Simulation summary

[GGA-PBE] AlCu [R-3m]: heat of formation = -0.12 eV atom⁻¹; vs experiment: AlCu (η2, C2/m): formation enthalpy -39.9 kJ/mol
[HSE] Pb2ZrHfO6 [P4/mmm]: calculated minimum direct band gap = 3.507 eV
[SevenNet-0+D3(BJ) (machine-learned potential)] MgZnAs2O7 [C2], C2 order with 33% unlike pairs: Debye temperature ΘD from the average sound velocity = 448.6 K
[GGA-PBE] Li₂SbOF₅ [No. 144], +1.6% (0001) biaxial strain: relative change in the (0001) interplanar spacing = -0.500 %
[GGA-PBE] DyVB₄ [No. 55]: heat of formation = -0.71 eV atom⁻¹
[GGA-PBE] AgCuS2 [P21/c], +1.2% biaxial strain in the (001) plane: lattice constant a = 5.644 Å, b-axis lattice constant = 4.822 Å, lattice parameter c = 6.042 Å, density = 4.871 g/cc, average nearest-neighbor distance ⟨dNN⟩ = 2.328 Å, min. Ag–1NN distance = 2.462 Å
[SevenNet-l3i5 (machine-learned potential)] MnS₂ [No. 58], -0.75% [100] uniaxial strain: energy difference ΔE with respect to the unstrained lattice = 0.409 meV per atom, applied uniaxial stress (σ > 0 for tension) = -1.204 GPa
[GGA-PBE] WMoSe4 [P-6m2] (remark: doubtful: it includes the strain energy of another functional's geometry): heat of formation = -0.57 eV atom⁻¹
[GGA-PBEsol] RbAu [No. 221]: cell volume per atom = 32.6 Å3/atom; vs experiment: volume 34.64 Å³/atom (diffraction)
[r2SCAN+rVV10] TaPI [No. 187]: calculated bandgap = 0.00 eV
[r²SCAN] Mg2CuGe [F-43m]: lattice constant a = 6.473 Å, density = 4.527 g/cc, average nearest-neighbor distance ⟨dNN⟩ = 2.803 Å
[optB86b-vdW] HfSnSe4, sheet, +2% uniaxial strain along a shortest lattice vector, other dimensions held: vacuum work function = 6.14 eV
[GGA-PBEsol] LiFeAs₂O₇ [No. 5], same cell size and shape as LiAlAs₂O₇: magnetic moment per atom = 0.45 μ_B/atom
[r2SCAN+rVV10] VWS₄ [No. 8]: DOS near EF (about ±0.2 eV) = 0.446 states/eV per atom
[PBE+D3(BJ)] Sn2S3Se [Cm], +0.75% biaxial strain in the (100) plane: energy difference ΔE with respect to the unstrained lattice = 1.100 meV per atom, mean biaxial stress (tension positive) = 0.991 GPa
[GGA-PBE] HfVSi₄ [No. 38], at p = 10 GPa: cell volume per atom = 13.8 Å3/atom
[PET-OMAD-S (machine-learned potential)] Sc₃InAlN₅ [No. 8]: Voigt–Reuss–Hill shear modulus = 130.3 GPa, polycrystalline Young's modulus (Hill) = 322.2 GPa, Hill-averaged Poisson ratio = 0.237, longitudinal wave speed cL in a polycrystal = 8.449 km s⁻¹, isotropic aggregate VS = 4.963 km s⁻¹, Debye temperature ΘD from the average sound velocity = 739.0 K
[GGA-PBEsol] TaGeSi [No. 99]: density = 10.29 g/cc, average nearest-neighbor distance ⟨dNN⟩ = 2.705 Å, lattice constant a = 3.306 Å, lattice parameter c = 16.63 Å, mean distance between the tantalum site and the 10 closest atoms = 2.727 Å
[LDA] LiLaSb2O7 [I-4m2]: cell volume per atom = 13.2 Å3/atom
[r²SCAN] TiBr₂, isolated sheet, uniaxially strained by -1.2% along a shortest lattice vector: me* = 1.14 m0
[rev-vdW-DF2] ordered MoS₁.₅Se₀.₅ [No. 11], +2.4% biaxial strain parallel to (001), zero out-of-plane strain: energy difference ΔE with respect to the unstrained lattice = 15.86 meV per atom, mean biaxial stress (tension positive) = 5.674 GPa
[PET-MAD-S 1.6 (machine-learned potential)] Pb₂ZrTiO₆ [No. 107], +1.5% [001] uniaxial strain: cell volume per atom = 13.7 Å3/atom
[PBE+D3(BJ)] WMoS₂Se₂ [No. 187], -3% (0001) biaxial strain: relative change in the (0001) interplanar spacing = 1.114 %
[non-SCC DFTB (tight binding)] β-quartz SiO₂, +1% biaxial strain parallel to (0001), zero out-of-plane strain: energy difference ΔE with respect to the unstrained lattice = 2.447 meV per atom, mean biaxial stress (tension positive) = 2.969 GPa